Simulation summary

As measured, Al0.2Ga0.8Sb (alloy, F-43m) has a band gap of 0.94 eV (300 K, cast ingot, p-type 8.6e17 to 2.8e18 cm-3, optical). According to r²SCAN+D3(BJ), the (11-20) surface of Ga4AlSb5 in R3m (6.6 Å thin film) has a calculated energy band gap of 0.3 eV.

At the rev-vdW-DF2 level, an antimony atom occupying a selenium lattice site (Sb_{Se}) in WMoS2Se2 in P-6m2 (site fraction 1/8) (remark: doubtful: the moment doesn't fit the electron count, so bands are partly filled on this k-mesh) shows a total spin magnetic moment of the cell of 0.745 μB and a maximum local spin moment of 0.077 μB.

At the PBE+D3 level, a sheet of Sb4Se3Te3 in Pm (3 layers) shows a calculated direct band gap of 0.229 eV.

At the PBE+D3(BJ) level, a sheet of CuSnO2 in P4mm (layer number N = 1) shows a cleavage energy Ecl of 0.4 J/m2.

As measured, LiTaO3 (rhombohedral, R3c) has a formation enthalpy of -2.935 eV/atom (powder, 298 K, oxide melt solution calorimetry with thermochemical cycle). According to PBE, ilmenite-type LiTaO3 has a formation energy of -2.7 eV atom⁻¹.

According to PBEsol, the (110) surface of ZrTiSi4 in F222 (4.2 Å thin film) has a mean nearest-neighbour distance of 2.460 angstrom, a film thickness measured between the outermost atomic centers of 2.994 angstrom and a smallest interatomic separation of 2.385 angstrom.

At the PBEsol level, the (010) surface of MgZnO2 in Pmc2_1 (11.2 Å thin film) shows an ionization potential (IP) of 5.2 eV.

At the WC level, a neutral missing oxygen atom (V_{O}) in Al2CO in P-6m2 (32-atom supercell) shows a calculated maximum gap around the Fermi energy of 1.392 eV and a calculated energy separation between the highest filled and lowest empty states of 1.392 eV.